BaCoRhGe₂ (I4̄m2) by r2SCAN => density of states within about 0.2 eV of the Fermi level 0.293 states/eV per atom, Drude plasma energy (mean over directions) 2.833 eV, Drude plasma energy (in the basal plane) 2.427 eV, Drude plasma energy (along c) 3.506 eV, resistivity times mean free path, ρλ (mean over directions) 31.95 10⁻¹⁶ Ω m², resistivity times mean free path, ρλ (in the basal plane) 38.38 10⁻¹⁶ Ω m²
LaRhIn5 (P4/mmm) by HISS+SOC => calculated band gap 0.00 eV; vs lab value: band gap 0 eV (a metal, no gap)